| Compound | Symmetry | System | Theory | Remark | Result | experiment |
|---|---|---|---|---|---|---|
| InCdS₂Cl | P2/m, no. 10 | - | DFT (LDA) | doubtful | average high-frequency dielectric constant 7.076; zero-frequency electronic refractive index (directional average) 2.660 | - |
| zinc-blende AlAs | - | pressure: 6 GPa | PBE+D3(BJ) | - | average high-frequency dielectric constant 9.068 | AlAs (F-43m) at ambient pressure: electronic permittivity = 8.16 |
| Mg2CdZn3O6 | Cm | -2.25% uniaxial strain along [001] | DFT-PBEsol | doubtful | average high-frequency dielectric constant 4.483; zero-frequency electronic refractive index (directional average) 2.117 | - |
| Zn₄Te₃S | P4̄3m, no. 215 | (001) plane strained biaxially by -0.8% | DFT-PBEsol | doubtful | average high-frequency dielectric constant 8.586 | - |
| TiHfO₄ | I4̄m2, no. 119 | - | DFT-PBE | - | average high-frequency dielectric constant 5.386; zero-frequency electronic refractive index (directional average) 2.321; linear birefringence (e-ray index minus o-ray index) -0.146 | TiHfO4 (orthorhombic, Pbcn): refractive index = 2.08 (film, at 550 nm, as deposited, XPS Hf:Ti 0.48:0.52) |
| GeTiO₄ | Cmmm, no. 65 | - | DFT-PBEsol | doubtful | average high-frequency dielectric constant 6.080 | - |
| PbSi5N8 | R-3m | +4.5% biaxial strain in the (0001) plane | DFT-r2SCAN | doubtful | average high-frequency dielectric constant 6.140 | - |
| ZrSiC2 | R3m | +1.5% uniaxial strain along [0001] | DFT-PBEsol | doubtful | average high-frequency dielectric constant 15.07; zero-frequency electronic refractive index (directional average) 3.882 | - |
| β-Si₃N₄ | - | (0001) plane strained biaxially by -1.2% | DFT-r2SCAN | - | average high-frequency dielectric constant 4.002 | unstrained Si3N4 (P63/m): electronic permittivity = 4 |
| Au₂SO₄ | Fddd, no. 70 | - | PBE+D3(BJ) | doubtful | average high-frequency dielectric constant 4.184; zero-frequency electronic refractive index (directional average) 2.046 | - |
| BiAgO₂ | C2/c, no. 15 | - | revPBE | - | average high-frequency dielectric constant 7.663; zero-frequency electronic refractive index (directional average) 2.768 | - |
| Sr2AlBiO6 | Fm-3m | on the lattice of Sr2AlTaO6 | DFT-PBE | doubtful | average high-frequency dielectric constant 4.676; zero-frequency electronic refractive index (directional average) 2.163 | - |
| gamma-AgI | - | (001) plane strained biaxially by +3% | PBE+D4 | doubtful | average high-frequency dielectric constant 5.066; zero-frequency electronic refractive index (directional average) 2.251 | unstrained AgI (sphalerite, F-43m): refractive index = 2.22 (at 589 nm); unstrained AgI (zinc blende, F-43m): electronic permittivity = 4.72 |
| GaAlAs2 | P3m1 | - | DFT-PBE | doubtful | average high-frequency dielectric constant 11.94; zero-frequency electronic refractive index (directional average) 3.456 | - |
| cubic GaN | - | - | DFT (LDA) | - | average high-frequency dielectric constant 5.891 | electronic permittivity = 5.35 (zinc blende, single crystal, 300 K) |
| zinc-blende InP | F-43m | - | DFT-PBEsol | doubtful | average high-frequency dielectric constant 12.13; zero-frequency electronic refractive index (directional average) 3.482 | electronic permittivity = 9.61 (300 K), refractive index = 3.41 (at the band-gap energy) |
| TiO₂ | Fd3̄m, no. 227 | - | DFT-PBEsol | - | average high-frequency dielectric constant 3.226 | TiO2 (rutile, P42/mnm): electronic permittivity = 7 (single crystal, direction not clearly stated) |
| α-PbO2-type SnO₂ | - | (010) plane strained biaxially by +2% | DFT-PBEsol | doubtful | average high-frequency dielectric constant 5.066; zero-frequency electronic refractive index (directional average) 2.251 | unstrained SnO2 (cassiterite, P42/mnm): refractive index = 2.029 (single crystal, at 589 nm, mean of principal indices); unstrained SnO2 (rutile, P42/mnm): electronic permittivity = 4 (directional average) |
| zinc-blende ZnSe | F4̄3m, no. 216 | uniaxial [111] strain of +2%, laterally clamped | DFT-PBEsol | doubtful | average high-frequency dielectric constant 7.517; zero-frequency electronic refractive index (directional average) 2.742 | unstrained ZnSe (cubic, F-43m): electronic permittivity = 5.9, refractive index = 2.6 (single crystal, at 633 nm) |
| In₂O₃ | P3̄m1, no. 164 | - | DFT-PBE | doubtful | average high-frequency dielectric constant 6.298 | In2O3 (Ia-3): electronic permittivity = 4.08 (single crystal) |
| Sc2InAlN4 | Pmmm | - | DFT-PBEsol | doubtful | average high-frequency dielectric constant 10.22; zero-frequency electronic refractive index (directional average) 3.197 | - |
| cubic perovskite ZrBaO₃ | - | (110) plane strained biaxially by +2% | DFT-PBEsol | - | average high-frequency dielectric constant 4.952; zero-frequency electronic refractive index (directional average) 2.225 | unstrained ZrBaO3 (Pm-3m): electronic permittivity = 4 |
| Ca₂NH | P3̄m1, no. 164 | ε_[0001] = -1%, uniaxial | DFT-PBE | - | average high-frequency dielectric constant 5.501 | - |
| Se | P3121 | +3% biaxial strain in the (0001) plane, other dimensions held | PBE+D3(BJ) | doubtful | average high-frequency dielectric constant 16.76 | unstrained Se (gray (trigonal), P3121): electronic permittivity = 7 (in the basal plane, high frequency) |
| NbPbAsO₆ | P312, no. 149 | - | DFT-PBE | doubtful | average high-frequency dielectric constant 5.173; zero-frequency electronic refractive index (directional average) 2.274 | - |
| BN | F4̄3m, no. 216 | - | DFT-PBEsol | - | average high-frequency dielectric constant 4.565; zero-frequency electronic refractive index (directional average) 2.137; linear birefringence (e-ray index minus o-ray index) 0.000 | electronic permittivity = 4.5, refractive index = 2.12 (cubic); BN (hexagonal layered (hBN), P63/mmc): size of the birefringence = 0.9 (single crystal, at 250 nm, optically negative, imaging spectroscopic ellipsometry) |
| Hf₄S₇Se | P3m1, no. 156 | (0001) plane strained biaxially by -0.75% | PBE+D3(BJ) | doubtful | average high-frequency dielectric constant 9.787; zero-frequency electronic refractive index (directional average) 3.128 | - |
| Al₂Ga₃InN₆ | P4̄m2, no. 115 | under biaxial strain of +3% in the (001) plane, other dimensions fixed | DFT-r2SCAN | - | average high-frequency dielectric constant 5.846 | - |
| Sr₂OSe | R3̄m, no. 166 | at the lattice parameters of Sr₂OTe | DFT-PBE | - | average high-frequency dielectric constant 4.784 | - |
| FeSrBaH₆ | F4̄3m, no. 216 | - | DFT-PBEsol | doubtful | average high-frequency dielectric constant 4.816 | - |
| MgGeN2 | R-3m | -2% biaxial strain in the (0001) plane | DFT-r2SCAN | - | average high-frequency dielectric constant 5.578; zero-frequency electronic refractive index (directional average) 2.362; linear birefringence (e-ray index minus o-ray index) -0.150 | - |
| HfZrS4 | P2/m | - | PBE+D3(BJ) | doubtful | average high-frequency dielectric constant 9.598; zero-frequency electronic refractive index (directional average) 3.098 | - |